Simulation summary

When LuGeF7 (P21, No. 4) is calculated with r2SCAN, of the electrons alone, at long wavelengths, the refractive index is 1.492 and the birefringence is 0.010.
We ran r2SCAN, of the electrons alone, at long wavelengths on SD-Li2PO2N and found that its refractive index is 1.689 and its birefringence is 0.119.
We ran r2SCAN, of the electrons alone on olivine-type Mg2SiS4 (Pnma) and found that its refractive index is 2.148 and its birefringence is 0.095.
When Mg2ZnP2 (P3m1, No. 156) is calculated with r2SCAN, of the electrons alone, at long wavelengths, the refractive index is 3.048 and the birefringence is 0.075.
When GeSi2O6 (P21/c, No. 14) is calculated with r2SCAN, of the electrons alone, at long wavelengths, the refractive index is 1.594 and the birefringence is 0.009.
When Na2PdCl4 (P4/m, No. 83) is calculated with r2SCAN, of the electrons alone, at long wavelengths, the refractive index is 1.710 and the birefringence is 0.190.
When BaLa2Ti3O10 (Cmcm, No. 63) is calculated with r2SCAN, of the electrons alone, at long wavelengths, the refractive index is 2.233 and the birefringence is 0.108.
We ran r2SCAN, of the electrons alone, at long wavelengths on NaPO3NH3 (P63, No. 173) and found that its refractive index is 1.553 and its birefringence is 0.035.
When Ag3AsBr6 (R-3, No. 148) is calculated with r2SCAN, of the electrons alone, at long wavelengths, the refractive index is 2.402 and the birefringence is 0.154.
When BaCr2O7 (C2/c, No. 15) is calculated with r2SCAN, of the electrons alone, at long wavelengths, the refractive index is 1.823 and the birefringence is 0.084.
We ran r2SCAN, of the electrons alone, at long wavelengths on zinc blende LiF and found that its refractive index is 1.354 and its birefringence is 0.000. Experimentally, LiF (Fm-3m) has a refractive index of 1.39 (average index).
When MgZnO2 (Pna21, No. 33) is calculated with r2SCAN, of the electrons alone, at long wavelengths, the refractive index is 1.839 and the birefringence is 0.022.
When Na2Pb2O3 (I213, No. 199) is calculated with r2SCAN, of the electrons alone, at long wavelengths, the refractive index is 2.404 and the birefringence is 0.000.
We ran r2SCAN, of the electrons alone, at long wavelengths on Ba3Ga2N4 (Pnna, No. 52) and found that its refractive index is 2.523 and its birefringence is 0.114.
We ran r2SCAN, of the electrons alone, at long wavelengths on Bi2Ge3O9 (P63/m) and found that its refractive index is 1.932 and its birefringence is 0.042.
When KAlSiO4 (I-4, No. 82) is calculated with r2SCAN, of the electrons alone, at long wavelengths, the refractive index is 1.511 and the birefringence is 0.003. Experimentally, KAlSiO4 (kaliophilite) has a size of the birefringence of 0.005 (single crystal, at 589 nm). Experimentally, KAlSiO4 (kalsilite, P63) has a refractive index of 1.542 (at 589 nm).
We ran r2SCAN, of the electrons alone, at long wavelengths on BN (F-43m) and found that its refractive index is 2.110 and its birefringence is 0.000. In the lab, it shows a refractive index of 2.1 (zincblende). In the lab, BN (hexagonal layered (hBN), P63/mmc) shows a size of the birefringence of 0.9 (single crystal, at 250 nm, optically negative, imaging spectroscopic ellipsometry).
When Ca(SCN)2 (C2/m, No. 12) is calculated with r2SCAN, of the electrons alone, at long wavelengths, the refractive index is 1.846 and the birefringence is 0.545.
We ran r2SCAN, of the electrons alone, at long wavelengths on Ac2Zr3O9 (P-3c1, No. 165) and found that its refractive index is 2.092 and its birefringence is 0.051.
When tetragonal BiOBr (P4/nmm) is calculated with r2SCAN, of the electrons alone, at long wavelengths, the refractive index is 2.387 and the birefringence is 0.427. In experiments on BiOBr (layered BiOBr, P4/nmm), the refractive index is 2.2 (nanostructure, at 1550 nm, in the basal plane, spectral ellipsometry).
When KIn(OH)4 (I-4, No. 82) is calculated with r2SCAN, of the electrons alone, at long wavelengths, the refractive index is 1.500 and the birefringence is 0.016.
When Rb3TbCl6 (R3, No. 146) is calculated with r2SCAN, of the electrons alone, at long wavelengths, the refractive index is 1.529 and the birefringence is 0.008.
We ran r2SCAN, of the electrons alone, at long wavelengths on PbGeBr2Cl2 (Pm) and found that its refractive index is 2.113 and its birefringence is 0.179.
When AlVO4 (C2/m) is calculated with r2SCAN, of the electrons alone, at long wavelengths, the refractive index is 2.171 and the birefringence is 0.301.
We ran r2SCAN, of the electrons alone, at long wavelengths on Ba3TiNb2O10 (Cmcm) and found that its refractive index is 2.259 and its birefringence is 0.120.
When Cs2ZrCl6 (Fm-3m, No. 225) is calculated with r2SCAN, of the electrons alone, at long wavelengths, the refractive index is 1.674 and the birefringence is 0.000.
We ran PBE, of the electrons alone on In2TiO5 (Imm2, No. 44) and found that its refractive index is 2.126 and its birefringence is 0.222.
We ran r2SCAN, of the electrons alone, at long wavelengths on Sc2ZrO5 (Cmcm, No. 63) and found that its refractive index is 1.991 and its birefringence is 0.047.
When BaZrB2O6 (Pmn21, No. 31) is calculated with r2SCAN, of the electrons alone, at long wavelengths, the refractive index is 1.805 and the birefringence is 0.083.
When BAsO4 (P2/c, No. 13) is calculated with r2SCAN, of the electrons alone, at long wavelengths, the refractive index is 1.739 and the birefringence is 0.045. Experiment gives BAsO4 (tetragonal, I-4) a refractive index of 1.68 (at 589 nm).
When Pb2RhF7 (P21/c, No. 14) is calculated with r2SCAN, of the electrons alone, at long wavelengths, the refractive index is 1.843 and the birefringence is 0.027.
We ran r2SCAN, of the electrons alone on TlLuSe2 (R-3m, No. 166) and found that its refractive index is 2.725 and its birefringence is 0.150.